First-principles data

PtAgCu3 in R3m, on the lattice of NiAgCu3 | EAM (force field) (remark: without LO-TO splitting) | highest Γ-point phonon frequency 271 cm-1
PrMnSi in P4/nmm, on the lattice of PrRhSi | PBEsol+SOC | magnetization M 1.16 μB/atom
Cs3KLi2P2 in Pm, +3.38% shear strain between [001] and [010] | HSE06 | calculated bandgap 1.65 eV
Sc3Se in Cmcm | r2SCAN | V/N 21.4 Å³/atom
K3Na3Sb2AsH3 in R3 | HSE06 (remark: doubtful: it includes the strain energy of another functional's geometry) | mixing enthalpy with respect to P3m1 KNaSbH and P3m1 KNaAsH 2.224 meV atom⁻¹
YZnNiPb2 in I-4m2 | HSE06 (remark: without LO-TO splitting) | highest Γ-point phonon frequency 177 cm-1
Rb2YScSe4 in P2/m | r2SCAN | enthalpy of formation -1.94 eV per atom
Zn2Cd4SeTe5 in P3m1, +1.5% biaxial strain in the (0001) plane | CHGNet 0.3.0 (machine-learned potential) (remark: without LO-TO splitting) | highest Γ-point phonon frequency 147 cm-1
La2YTi in Pmmm, on the lattice of La2YSc | r2SCAN+SOC | calculated bandgap 0.00 eV
Au3InSnBi in R3, +5.4% shear strain between [11-20] and [1-100] | HISS+SOC | calculated bandgap 0.00 eV
BePb4S5 in Immm | PBEsol | lowest zone-center optical phonon frequency (negative if imaginary) -285.3 cm-1
Rb3BAs2 in C2/c, at 3 GPa | r2SCAN+rVV10 | V/N 29.9 Å³/atom [lab value: Rb3BAs2 (C2/c) at ambient pressure: volume = 34.62 Å³/atom (diffraction)]
RbPbIrH6 in P3m1 | r2SCAN | theoretical density 6.310 g/cm^3 | mean nearest-neighbor separation 1.884 angstrom | lattice parameter a 5.135 angstrom | cell length c 5.658 angstrom | average distance from the Rb site to its 9 nearest neighbors 2.880 angstrom
rock salt stannous selenide | r2SCAN | compression modulus 55 GPa [lab value: SnSe (GeS-type orthorhombic (Phase I), Pnma): bulk modulus = 39.8 GPa (powder, 300 K, EOS fit to synchrotron XRD P-V data)]
CSi4 in C2/m | PBEsol | calculated bandgap 0.00 eV [lab value: Si0.8C0.2 (alloy, amorphous): band gap = 2.0 eV (film, plasma-deposited from SiH4 and C2H4)]
LiRuSb2O6 in R3 | PBEsol | C44 48.04 GPa | νH 0.282 | polycrystalline longitudinal sound velocity 4.451 km s⁻¹ | transverse sound velocity vt of the polycrystalline aggregate 2.453 km s⁻¹ | Debye characteristic temperature from elastic data 354.9 K
SnTe (stannous telluride) in R3m | LDA (remark: doubtful: the gap is so narrow that the bands may be crossed or inverted) | calculated bandgap 0.05 eV [lab value: SnTe (Fm-3m): band gap = 0.3 eV (0 K)]
MgPtPdSi in Pmmm | MACE-MPA-0 (machine-learned potential) (remark: without LO-TO splitting) | highest Γ-point phonon frequency 295 cm-1
ordered Mg3Ga0.5Al0.5 in P4/mmm | optB88-vdW | enthalpy of formation -0.06 eV per atom
TiGe in Pnma, on the lattice of ZrGe | PET-MAD-S 1.6 (machine-learned potential) | lowest zone-center optical phonon frequency (negative if imaginary) 89.68 cm-1
orthorhombic indium orthovanadate | r2SCAN | calculated minimum vertical band gap 3.599 eV
MgPbCdCuTe4 in P2/m | PBEsol | density of states N(E) averaged over approximately EF ± 0.2 eV 0.454 states/eV per atom | Hill-averaged shear modulus GH 20.42 GPa | VRH-averaged elastic modulus E 52.88 GPa | νH 0.295 | polycrystalline longitudinal sound velocity 3.172 km s⁻¹ | transverse sound velocity vt of the polycrystalline aggregate 1.712 km s⁻¹
2H delafossite silver aluminium oxide | LDA | V/N 10.6 Å³/atom [lab value: volume = 11.09 Å³/atom (diffraction)]
BaMgSbH in P3m1 | mBEEF | calculated minimum vertical band gap 2.574 eV
BaCO3 (barium carbonate) in R3m, +1% biaxial strain in the (0001) plane | r2SCAN+rVV10 (remark: doubtful: it relaxed to a cell whose proportions differ from the given one's by over 8%) | energy relative to the unstrained structure 0.864 meV atom⁻¹ | direction-averaged in-plane stress σip (positive for tension) 0.941 GPa
AgCu4Sn in F-43m | PET-MAD-S 1.6 (machine-learned potential) | enthalpy of formation 0.04 eV per atom
Cd3SnSe4 in I-42m | PBEsol | V/N 30.2 Å³/atom
ZnSnO3 (zinc tin trioxide) in Amm2 | rigid-ion Morse (force field) | lowest zone-center optical phonon frequency (negative if imaginary) -56.91 cm-1
AgAl5 in P-3m1 | EAM (force field) | C44 25.52 GPa | νH 0.357 | polycrystalline longitudinal sound velocity 5.542 km s⁻¹ | transverse sound velocity vt of the polycrystalline aggregate 2.616 km s⁻¹ | Debye characteristic temperature from elastic data 343.4 K
Nb4CN3 in Fmm2 | MACE-MPA-0 (machine-learned potential) | compression modulus 360 GPa
NaZrRhSn in F-43m | HISS | calculated bandgap 1.51 eV
spinel cadmium indium oxide in Fd-3m, -2.4% biaxial strain in the (111) plane | PBEsol | lowest zone-center optical phonon frequency (negative if imaginary) 69.78 cm-1